First-principles data

[r2SCAN+rVV10] Bi2Ni3Se2 (space group C2/m): atomic volume = 19 Å3/atom [experiment: volume = 19.37 Å³/atom (diffraction)]
[r2SCAN] Ba4Nb2O9 (space group P-3c1): atomic volume = 17 Å3/atom